DFT results

Calculations on Cr2Tl (space group I4/mmm, tetragonal) with GGA-PBEsol yield a volume per atom of 14.6 A^3/atom.
In the lab, unstrained Pd2In3 (P-3m1) shows a = 4.537, c = 5.508 Å. With r2SCAN meta-GGA, we obtain for Pd2In3 (space group P-3m1, trigonal) (-2.4% biaxial strain in the (0001) plane) (remark: doubtful: the k-mesh, or the interpolation on it, may be too coarse) a lattice parameter a of 4.439 angstrom, a lattice parameter c of 5.687 angstrom, a shortest In nearest-neighbour distance of 2.709 angstrom and a (0001) out-of-plane strain of 2.025 %.